{"formula": "scheelite-type YVO4", "sg": "I41/a", "xc": "RPA@r2SCAN", "formation energy [eV per atom]": -3.16}
{"formula": "monoclinic Al2ZrN2", "sg": "C2/m", "xc": "HSE06+D3(BJ)", "computed band gap [eV]": 0.00}
{"formula": "monoclinic Cd2Mg2SeS3", "sg": "C2", "xc": "GGA-PBEsol", "volume [Å³ per atom]": 24.4}
{"formula": "tetragonal HfIrRhIn", "sg": "I-4m2", "xc": "GGA-PBEsol", "remark": "doubtful", "Drude plasma energy (in the basal plane) [eV]": 1.918}
{"formula": "TiNbVW", "sg": "F-43m", "case": "at 1.5 GPa", "xc": "r²SCAN", "lattice constant a [Å]": 6.319, "density [g/cm³]": 9.888, "mean distance to the nearest neighbour [Å]": 2.736, "shortest distance from W to its first shell of neighbours [Å]": 2.736, "longest distance from W to its first shell of neighbours [Å]": 2.736, "change in volume [%]": -0.773}
{"formula": "rhombohedral CaAuZn2", "sg": "R3m", "xc": "MS0", "density of states within about 0.2 eV of the Fermi level [states/eV per atom]": 0.444, "mean Fermi velocity [10⁵ m/s]": 7.232}
{"formula": "tetragonal InPS4", "sg": "I-4", "case": "ε_[001] = +1.5%, uniaxial", "xc": "PET-OMat-S (machine-learned potential)", "volume [Å³ per atom]": 26.3, "experiment": "unstrained InPS4 (I-4): volume 23.87 Å³/atom (diffraction)"}
{"formula": "MoSi2-type Ti2Pd", "xc": "BEEF-vdW", "lowest optical phonon at the zone centre (negative if imaginary) [cm⁻¹]": 149.9}